Computed values

Q: What does GLLB-SC give for tricalcium diphosphide (space group P-3m1) (-1% strain applied along the [11-20] axis)?
A: The harmonic mean of the directional hole effective masses is 0.601 m_0.

Task: estimate the r2SCAN result for cubic zirconium oxide sulfide.
Answer: atomic volume 16 Å³/atom
As measured, ZrOS (P213) has a volume of 15.40 Å³/atom (diffraction).

Task: estimate the PBE result for Co2VSi6 (space group P-3m1).
Answer: density of states N(E) averaged over approximately E_F ± 0.2 eV 0.391 states/eV per atom

Task: estimate the PBE result for a 2D form of ordered GaSe0.5S0.5.
Answer: lowest optical phonon frequency at Γ (imaginary shown as negative) 33.05 1/cm

Q: What does r2SCAN give for ordered W0.5Mo0.5 (space group Cmme)?
A: The atomic volume is 16 Å³/atom.

Task: estimate the PBE result for a 2D form of HfSeO (in-plane ε_xx = ε_yy = +0.5%).
Answer: lowest optical phonon frequency at Γ (imaginary shown as negative) 124.1 1/cm

Task: estimate the PBEsol result for CuBiTeSe (space group Pmc2_1) (remark: doubtful).
Answer: density of states N(E) averaged over approximately E_F ± 0.2 eV 0.211 states/eV per atom

Q: What does optB88-vdW give for Ge2C (space group I4/mmm)?
A: The formation energy is 1.4 eV per atom.

Q: What does PBE+D3(BJ) give for ordered W0.75Mo0.25Se2 (space group Pmm2) ((010) in-plane biaxial strain of -2%)?
A: The lattice constant a is 3.212 Å, the length of lattice vector b is 12.86 Å, the lattice parameter c is 5.563 Å, the mass density is 9.246 g/cm^3, the average nearest-neighbor distance is 2.520 Å and the shortest Mo nearest-neighbour distance is 2.515 Å.

Task: estimate the PBEsol result for 3R-silver indium oxide ((10-10) in-plane biaxial strain of -1.2%).
Answer: atomic volume 14 Å³/atom
As measured, unstrained AgInO2 (R-3m) has a volume of 14.63 Å³/atom (diffraction).

Q: What does PET-OMAD-S (machine-learned potential) give for chromium(III) nitride (space group P-6m2) ((11-20) in-plane biaxial strain of +2.4%)?
A: The atomic volume is 8 Å³/atom.
As measured, unstrained CrN (Fm-3m) has a volume of 8.92 Å³/atom (diffraction).

Q: What does r2SCAN+rVV10+SOC give for YSc2Ga2N5 (space group Imm2)?
A: The CBM effective mass is 0.36 m_0.